Calculations on SrCO₃ (space group C2/m) (same cell size and shape as BaCO₃) with HISS+SOC yield a calculated smallest direct gap of 6.466 eV.
Calculations on SrPbSe₂ (space group R3̄m) with RS-DDH yield a calculated smallest direct gap of 2.126 eV.
Calculations on 1T-SnS₂ ((0001) plane strained biaxially by -3%) with TASK yield a calculated smallest direct gap of 2.735 eV. As measured, unstrained SnS2 (CdI2 type (C6), P-3m1) has a smallest direct gap of 2.88 eV (direct transition, optical absorption).
Calculations on AgAlSiO₄ (space group I4̄) with B1WC yield a calculated smallest direct gap of 4.275 eV.
Calculations on B₃P₂Sb (space group Imm2) with DFT-HSE06 yield a calculated smallest direct gap of 1.436 eV.
Calculations on ordered Mg₀.₅Cd₀.₅PbAs₂ (space group I4̄) (same cell size and shape as MgCdPb₂P₄) with HSEsol+SOC (remark: doubtful: the gap is so narrow that the bands may be crossed or inverted) yield a calculated smallest direct gap of 0.131 eV.
With DFT-HSE06, we obtain for SrAgP (space group P6₃/mmc) (same cell size and shape as BaAgP) a calculated smallest direct gap of 0.405 eV.
With DFT-HSE06, we obtain for Ga₅AlAs₆ (space group P3m1) a calculated smallest direct gap of 1.439 eV.
Calculations on ZnC₄H₄Se₄ (space group C2) with optB86b-vdW yield a calculated smallest direct gap of 1.767 eV.
Calculations on ZrPtSn (space group F-43m) (-3% uniaxial strain along [001]) with DSH yield a calculated smallest direct gap of 1.665 eV.
Calculations on Ba₃Ti₂S₇ (space group I4/mmm) (at 0.5 gigapascals) with HISS (remark: doubtful) yield a calculated smallest direct gap of 1.142 eV.
Calculations on BiF₃ (space group Cmcm) with rVV10 yield a calculated smallest direct gap of 4.748 eV.
With PBE0, we obtain for Cu₂CdSiO₄ (space group C2/m) a calculated smallest direct gap of 3.466 eV, a shear modulus (Hill average) of 51.22 GPa, a Young's modulus (Hill average) of 138.0 GPa, a Poisson's ratio (Hill average) of 0.347, a longitudinal speed of sound in a polycrystal of 6.077 km/s and a transverse speed of sound in a polycrystal of 2.943 km/s.
Calculations on InTaO₄ (space group Cmmm) ((001) plane strained biaxially by +4.5%) with DFT-HSE06 yield a calculated smallest direct gap of 3.789 eV, an energy relative to the unstrained cell of 47.40 meV/atom and a mean in-plane stress, positive in tension of 13.04 GPa.
With DFT-r2SCAN, we obtain for ordered CaSe₀.₅Te₀.₅ (space group R3m) a calculated smallest direct gap of 3.086 eV.
With HISS, we obtain for Ag₂AlAsS₄ (space group P1) ((001) plane strained biaxially by +1.6%) (remark: doubtful: the cells may differ in a second way, such as a distortion that only some of them made, so their differences needn't come from the stated change) a calculated smallest direct gap of 3.354 eV, an energy relative to the unstrained cell of -1.313 meV/atom and a mean in-plane stress, positive in tension of -0.103 GPa.
Calculations on RbCd₄P₂As (space group R3̄m) with HSEsol+SOC yield a calculated smallest direct gap of 0.348 eV.
Calculations on BaSrScNbO6 (space group Cm) (-0.5% biaxial strain in the (001) plane) with DFT-PBEsol yield a calculated smallest direct gap of 2.994 eV.
Calculations on ordered In₀.₅Al₀.₅P₀.₅Sb₀.₅ (space group R3m) with HISS yield a calculated smallest direct gap of 0.702 eV.
Calculations on Ba₂ZrSnO₆ (space group Fm3̄m) (at 4.5 gigapascals) with DFT-HSE06 yield a calculated smallest direct gap of 6.259 eV. When BaZr0.5Sn0.5O3 (alloy, Pm-3m) at ambient pressure is measured, the band gap is 4.2 eV (UV-vis diffuse reflectance at room temperature).
Calculations on CdClI (space group P3m1) with r²SCAN-L yield a calculated smallest direct gap of 2.378 eV.
With DFT-HSE06, we obtain for ordered AuBS₀.₅TeSe₀.₅ (space group C2) a calculated smallest direct gap of 1.337 eV.
Calculations on SrAl₂S₄ (space group I422) with RS-DDH yield a calculated smallest direct gap of 5.648 eV.
Calculations on CN (space group Pnnm) (-1% uniaxial strain parallel to [010]) with DFT-HSE06 yield a calculated smallest direct gap of 6.109 eV, an energy relative to the unstrained cell of 0.975 meV/atom and a uniaxial stress, positive in tension of -5.179 GPa.
Calculations on Pb₂OSe (space group I4̄2d) with PBE0 yield a calculated smallest direct gap of 1.331 eV.
With DD-r²SCANH, we obtain for YScV2O8 (space group I-4) (-1.5% biaxial strain in the (001) plane) a calculated smallest direct gap of 4.743 eV.
With PBEsol+U, we obtain for CaLa₂HfO₆ (space group R3) a calculated smallest direct gap of 4.613 eV.
Calculations on Hf₂ZrS₆ (space group Cm) with DFT-HSE06 yield a calculated smallest direct gap of 1.974 eV.
Calculations on CaZn2SSe2 (space group I-4m2) with DFT-HSE06 yield a calculated smallest direct gap of 2.813 eV.
With DFT-HSE06, we obtain for MgSc₂SeSTe₂ (space group P1) (same cell size and shape as MgIn₂SeSTe₂) a calculated smallest direct gap of 2.419 eV.
With M08-HX, we obtain for ordered In₀.₂₅Ga₀.₅Al₀.₂₅P (space group R3m) a calculated smallest direct gap of 4.429 eV.
With DFT-PBEsol, we obtain for ordered Mg₀.₄Zn₀.₆S₀.₈Te₀.₂ (space group R3m) ((0001) plane strained biaxially by +1.5%) a calculated smallest direct gap of 0.197 eV.